Formula  Space group  System  experiment  Theory  Result
Ca6Mg3Al  P21/m  -  -  r²SCAN  net magnetization 0.00 Bohr magnetons per atom
Sc2VN3  Immm  -  -  r²SCAN  crystallographic density D$_x$ 4.83 g/cc; cohesive energy (E$_{coh}$) 6.36 eV per atom; DOS at the Fermi level 0.097 per eV per atom
CoAl3O6  R32  -  -  r2SCAN+U  calculated minimum direct energy gap 3.04 eV
AuYBaTe$_3$  Cmcm  -  -  r2SCAN+rVV10  K$_0$ 43 GPa
ZnGeAs2  F-43m  -  ZnGeAs2 (chalcopyrite, I-42d): density 5.32 g/cm³  r2SCAN+rVV10  crystallographic density D$_x$ 5.31 g/cc; signed distance to the hull of all other phases (positive above) 83 meV/atom; cohesive energy (E$_{coh}$) 3.10 eV per atom; DOS at the Fermi level 0.19 per eV per atom
Ga$_8$PdMn$_2$  P4/mmm  (110)-oriented surface  -  r²SCAN  specific surface energy 1.10 J/m^2
TcVO$_3$  R3c  (11-20)-oriented surface  -  r²SCAN  specific surface energy 1.70 J/m^2
SnGeSi2  P-3  -  -  r²SCAN  crystallographic density D$_x$ 4.24 g/cc; signed distance to the hull of all other phases (positive above) 68 meV/atom; cohesive energy (E$_{coh}$) 4.05 eV per atom; DOS at the Fermi level 0.13 per eV per atom
Mn$_2$Bi$_2$O$_3$S$_2$  I4/mmm  -  -  r2SCAN+rVV10  modulus of rigidity 44 GPa; tensile modulus 114 GPa
MnFeAl2  I-4m2  -  MnFeAl2 (alloy, Pm-3m): saturation moment per atom 0.4725 μB (5 K, vibrating sample magnetometry)  r²SCAN  maximum magnetic moment on an individual atom 3.10 μ_B; μ$_{0M}$ 1.17 T; absolute value of the spin polarization at E$_F$ 62 %; lowest energy among non-FM spin configurations, referenced to FM 63 meV per magnetic atom
C14 Fe$_2$Hf  P6$_3$/mmc  -  -  r²SCAN  crystallographic density D$_x$ 11.06 g/cc; signed distance to the hull of all other phases (positive above) 12 meV/atom; cohesive energy (E$_{coh}$) 5.47 eV per atom; DOS at the Fermi level 0.52 per eV per atom
TaBa$_2$O$_5$  P1  -  -  r²SCAN  calculated minimum direct energy gap 4.15 eV
tau4-Al$_3$FeSi$_2$  Pbcn  (010)-oriented surface, spin-paired calculation  -  r²SCAN  work function φ 4.32 eV
CaB$_2$H$_8$  Pmna  -  -  HSE  calculated minimum direct energy gap 1.72 eV
orthorhombic Mn$_2$B  Fddd  -  Mn2B (phase not stated): band gap 0 eV (a metal, no gap)  r2SCAN+DMFT at 600 K with a fixed double counting, paramagnetic  DMFT bandgap E$_g$ in the PM phase 0.0 eV; instantaneous local moment from dynamical mean-field theory 2 μ_B; DMFT persistent local moment 0.43 μ_B
NbZnF$_6$  P4$_2$/m  -  -  r²SCAN  V/N 14.0 Å³ per atom
GaAg  Pm  -  GaAg (Pm-3m): volume 15.94 Å³/atom (diffraction)  the learned potential PET-MAD, at its own relaxed structure and not DFT's  equilibrium volume predicted by a machine-learned interatomic potential 17.61 Å³ per atom; E$_f$ (MLIP energies, MLIP-relaxed geometries) 0.056 eV per atom; ML-potential decomposition energy (negative if stable, all structures relaxed with the same potential) 63 meV/atom
orthorhombic PtGe  -  (011)-oriented surface  -  r²SCAN  specific surface energy 0.96 J/m^2
LiPN$_2$  Pna2$_1$  temperature: 300  -  HSE  lattice thermal conductivity along the most conductive direction at room temperature from the Boltzmann transport equation with HSE06 49.58 W/mK; average isotopically pure lattice thermal conductivity at room temperature (BTE, HSE06) 47.36 W/mK; relative weight of the four-phonon channel in the scattering of phonons that carry heat, from HSE06-based Boltzmann transport at room temperature 3.4 %; phonon mean free path at which the normalized cumulative κ$_L$ reaches 0.5 (BTE with HSE06, T = 300 K) 109.2 nm; κ$_{ph}$(300 K) along a from HSE06 Boltzmann transport calculations 41.48 W/mK; lattice thermal conductivity κ$_b$ at room temperature from HSE06 BTE calculations 47.10 W/mK
Si$_2$Sb$_2$Te  P2/c  -  -  r2SCAN+rVV10  crystallographic density D$_x$ 5.17 g/cc; signed distance to the hull of all other phases (positive above) 37 meV/atom; cohesive energy (E$_{coh}$) 3.55 eV per atom; DOS at the Fermi level 0.07 per eV per atom
ZrFe2Cu  R-3m  -  -  r²SCAN  net magnetization 0.00 Bohr magnetons per atom
Cu$_2$RaO$_3$  I4$_1$/amd  -  -  LDA+U  spin-spiral rotation angle per unit length (generalized Bloch theorem) 365 ° per nm
Fe$_2$Si$_2$O$_7$  Aea2  -  -  r2SCAN+U  crystallographic density D$_x$ 2.86 g/cc; signed distance to the hull of all other phases (positive above) 95 meV/atom
ZrMnO$_3$  R3c  start: HSE06  -  spin-polarised G0W0@HSE06 (with r2SCAN+U's spin-orbit coupling added)  G0W0(HSE06) quasiparticle gap including SOC 5.36 eV; exchange splitting of the conduction band minimum from G0W0 on top of HSE06 including spin-orbit coupling 0.00 eV; E(lowest empty d) − E$_{CBM}$ (G₀W₀/HSE06 + SOC) 0.22 eV